Calculated properties

| crystal | symmetry | system | method | remark | result | observed |
|---|---|---|---|---|---|---|
| AlScO$_3$ | P3m1 | - | MACE-MPA-0 (machine-learned potential) | - | elastic stiffness c44 26.85 GPa; Hill-averaged Poisson ratio 0.252; v$_L$ (polycrystal) 6.763 km s⁻¹; transverse acoustic velocity v$_T$ in polycrystalline form 3.893 km s⁻¹; Debye temperature from elastic constants 567.4 K | AlScO3 (Pnma): longitudinal speed of sound = 9.25 km/s (polycrystal, bulk density 4.15 g/cm3), transverse speed of sound = 4.86 km/s (polycrystal, bulk density 4.15 g/cm3) |
| Hf$_2$NbCr$_2$N$_5$ | R3m | (0001) biaxial strain, ε = -2% | MACE-MPA-0 (machine-learned potential) | - | strain energy per atom 10.59 meV/atom; average in-plane normal stress (+ tensile, − compressive) -8.244 GPa | - |
| Ag2CoSnO4 | C2/m | spins ferromagnetic | DFT (LDA) | doubtful | electronic density of states near the Fermi level (within about 0.4 eV) 0.519 states/eV per atom; spin polarization around the Fermi energy -79.10 % | - |
| MgZnO2 | P3m1 | +1% biaxial strain in the (0001) plane | PET-MAD-S 1.6 (machine-learned potential) | - | strain energy per atom 1.482 meV/atom; average in-plane normal stress (+ tensile, − compressive) 1.961 GPa | - |
| Ni6BSi2 | P-62m | +0.5% biaxial strain in the (0001) plane | PBE+D2 | - | electronic density of states near the Fermi level (within about 0.2 eV) 0.463 states/eV per atom | - |
| Sn$_4$S$_5$TeSe$_2$ | Cm | - | DFT-r2SCAN | - | calculated direct gap E$_g$,dir 0.382 eV | - |
| Sr$_2$BiNbO$_6$ | P4/mmm | - | DFT-PBE | - | ρ 6.113 g/cm³; avg. NN distance r$_{NN}$ 2.244 Å; unit-cell parameter a 4.278 Å; cell parameter along the c axis 8.508 Å; average distance from the Bi site to its 6 nearest neighbors 2.204 Å | - |
| Ga$_6$Al$_2$TeSe$_7$ | P3m1 | - | SevenNet-l3i5+D3(BJ) (machine-learned potential) | - | elastic stiffness c44 6.22 GPa; Hill-averaged Poisson ratio 0.299 | - |
| B$_3$P$_2$As | Imm2 | - | PET-OMat-S+D3(BJ) (machine-learned potential) | - | Voigt–Reuss–Hill shear modulus 141.4 GPa; Young's modulus E in the Hill approximation 322.5 GPa; Hill-averaged Poisson ratio 0.140; calculated Vickers hardness (empirical relation) 21.35 GPa; v$_L$ (polycrystal) 9.341 km s⁻¹; transverse acoustic velocity v$_T$ in polycrystalline form 6.041 km s⁻¹ | - |
| W$_4$MnFeB$_4$ | P4/m | - | SevenNet-l3i5 (machine-learned potential) | - | Voigt–Reuss–Hill shear modulus 105.9 GPa; Young's modulus E in the Hill approximation 285.6 GPa; elastic stiffness c11 386.2 GPa; elastic stiffness c12 250.5 GPa; elastic stiffness c13 285.5 GPa; elastic stiffness c33 432.6 GPa | - |
| γ-Nb$_4$N$_3$ | I4/mmm | - | MS2 | - | electronic density of states near the Fermi level (within about 0.2 eV) 0.397 states/eV per atom | - |
| TiNb$_3$Li$_4$ | Im-3m | (111) biaxial strain, ε = -2% | DFT-PBEsol | - | wavenumber of the lowest-lying optical phonon at the Brillouin zone centre (negative if imaginary) 52.70 1/cm | - |
| TiO2 | P6222 | - | DFT-PBEsol | - | calculated E$_{gap}$ 3.32 eV | TiO2 (anatase, I41/amd): band gap = 3.2 eV (bulk value) |
| cubic BaTiO$_3$ | Pm-3m | - | DFT-PBEsol | doubtful | m$_h$* (harmonic average over directions) 1.142 m₀ | - |
| Nb$_2$O$_5$ | Cmmm | - | HSE06@PBE | - | calculated direct gap E$_g$,dir 4.045 eV | Nb2O5 (orthorhombic T-phase, Pbam): band gap = 3.42 eV (powder, UV-vis spectroscopy) |
| Pt$_3$NiSi$_4$ | Pm | (001) biaxial strain, ε = +1% | PET-MAD-S 1.6 (machine-learned potential) | - | volume per atom 14.5 Å³ per atom | - |
| PbSi$_6$C$_5$Ge$_2$ | R3m | - | PET-OMAD-S (machine-learned potential) | - | volume per atom 14.1 Å³ per atom | - |
| GaAlP$_2$ | P3m1 | - | DFT-PBEsol | without LO-TO splitting | highest-frequency Γ mode without LO–TO splitting 436 1/cm | - |
| Y$_2$PdO$_4$ | I4/mmm | - | MACE-MPA-0 (machine-learned potential) | - | volume per atom 13.4 Å³ per atom | - |
| YTe | P-6m2 | - | DFT (LDA) | - | electronic density of states near the Fermi level (within about 0.2 eV) 1.301 states/eV per atom; mean carrier speed at the Fermi energy 2.785 10⁵ m/s; Voigt–Reuss–Hill shear modulus 40.95 GPa; Young's modulus E in the Hill approximation 103.2 GPa; elastic stiffness c11 99.98 GPa; elastic stiffness c12 49.51 GPa | - |
| TiMoN2 | P-6m2 | P-6m2 order with 6% unlike pairs | DFT-PBEsol | - | calculated E$_{gap}$ 0.00 eV | - |
| Cs$_2$Sn$_2$PtS$_4$ | Fmmm | - | DFT-PBEsol | - | electronic density of states near the Fermi level (within about 0.2 eV) 0.634 states/eV per atom | - |
| MnTaSe$_2$Te$_2$ | P-6m2 | - | DFT (LDA) | not the ground state | net magnetization 0.43 μB/atom | - |
| CoRu$_2$Ni | P-6m2 | - | PET-OMat-S (machine-learned potential) | - | formation energy per atom 0.15 eV per atom | - |